Calculated properties

Q: What does r2SCAN+SOC give for a (0001)-oriented surface of Nb2W5 intermetallic (space group #166) (film thickness 6.4 Å)?
A: The surface energy is 3.80 J/m².

Task: estimate the r2SCAN result for a neutral Mo-on-Ti antisite defect in TiNbMo2 intermetallic (space group #225) (32-site supercell).
Answer: density of states within about 0.4 eV of the Fermi level 1.067 states/eV per atom

Task: estimate the PET-OMat-S (machine-learned potential) result for Pt5PdNi6 (space group Immm).
Answer: formation energy -0.08 eV per atom

Q: What does LDA give for Sr4TeSeH4 (space group #10)?
A: The calculated band gap is 1.71 eV.

Task: estimate the r2SCAN result for neutral interstitial H in Ti3CuZn2 intermetallic (space group #123) (24-site supercell).
Answer: largest shift of a host atom 0.082 Å

Task: estimate the EAM (force field) result for WCo2Ni (space group I4/mmm) (remark: doubtful: it relaxed to a cell whose proportions differ from the given one's by over 8%; without LO-TO splitting).
Answer: highest zone-center phonon frequency 289 cm⁻¹

Q: What does HSE06 give for a (10-10)-oriented surface of FeCo3 intermetallic (space group #164) (film thickness 10.6 Å)?
A: The calculated band gap is 0.00 eV.

Q: What does HSE06+D3(BJ) give for a neutral Ca-site vacancy (site 1 of 2) in Ca3Sb2S4Te2 (space group #12) (33-site supercell) (remark: doubtful: the k-mesh, or the interpolation on it, may be too coarse)?
A: The calculated widest gap near the Fermi level is 1.451 eV.

Task: estimate the PBEsol result for Al-site Ge in LuAP (space group #74) (1 of 8 replaced).
Answer: substitution energy 6.75 eV

Task: estimate the r2SCAN result for a thin film exposing the (311) face of lithium oxide (ca. 14 Å thick, outermost lithium exchanged for copper).
Answer: ionization potential 3.37 eV

Task: estimate the r2SCAN result for Ti6AuAs2 (titanium gold arsenide) (space group #157).
Answer: density of states within about 0.4 eV of the Fermi level 0.711 states/eV per atom

Task: estimate the HSE06 result for a (100)-oriented surface of Au3Ag intermetallic (space group #139) (film thickness 6.1 Å) (remark: doubtful: it includes the strain energy of another functional's geometry).
Answer: surface energy 0.95 J/m²

In the lab, LaCuSO (P4/nmm) shows a volume of 17.00 Å³/atom (diffraction).
Task: estimate the PBEsol result for LaCuSO (space group #160).
Answer: volume 22.0 Å³ per atom

Q: What does PBEsol give for Si substituting for Al (site 1 of 2) in LiHAlPO5 (space group P-1) (1 in 4)?
A: The substitution energy is 5.24 eV.

Task: estimate the SOGGA result for NaTcCl6 (sodium technetium chloride) (space group #166).
Answer: density of states within about 0.4 eV of the Fermi level 0.999 states/eV per atom

Q: What does MACE-MPA-0 (machine-learned potential) give for N-site O (site 2 of 2) in Ga6N2PAs3 (space group #1) (1 of 4 replaced)?
A: The substitution energy is -2.78 eV.

Task: estimate the r2SCAN+SOC result for a (10-10)-oriented surface of Mo2PtC (molybdenum platinum carbide) (space group #164) (film thickness 5.0 Å) (remark: doubtful).
Answer: density of states within about 0.2 eV of the Fermi level 0.723 states/eV per atom

Q: What does HSE06 give for Ti-site Hf in β-Ti3Au (space group #223) (1 of 24 replaced)?
A: The substitution energy is 0.26 eV.

Task: estimate the PBEsol result for the (001) surface of RbHgBr3 (space group C2/m) (15.3 Å film).
Answer: ionization potential 6.31 eV

Task: estimate the SevenNet-0 (machine-learned potential) result for a (10-10)-oriented surface of Mg6MnGa2 intermetallic (space group #189) (film thickness 6.9 Å) (remark: not the ground state).
Answer: surface energy 0.59 J/m²

Task: estimate the HSE06 result for a neutral Ge-site vacancy (next to 3 Ni and 6 Ta) in TaNiGe (tantalum nickel germanide) (space group #189) (27-site supercell).
Answer: density of states within about 0.4 eV of the Fermi level 0.421 states/eV per atom

Q: What does PET-MAD-S 1.6 (machine-learned potential) give for Sn substituting for Ga (next to 3 As and 1 Sb) in In2GaAs2Sb (space group P1) (1 in 6)?
A: The substitution energy is 0.51 eV.

Task: estimate the SCAN+rVV10 result for ordered Pb4MgTe0.5S2.5Se2 (space group #38) (remark: doubtful: it includes the strain energy of another functional's geometry).
Answer: energy of mixing from Pb4MgS3Se2 and Pb4MgTe3Se2 in the I4mm structure 23.46 meV/atom

Task: estimate the PBEsol result for a thin film exposing the (001) face of Au3Ag4 intermetallic (ca. 12 Å thick, outermost silver exchanged for palladium).
Answer: work function 4.99 eV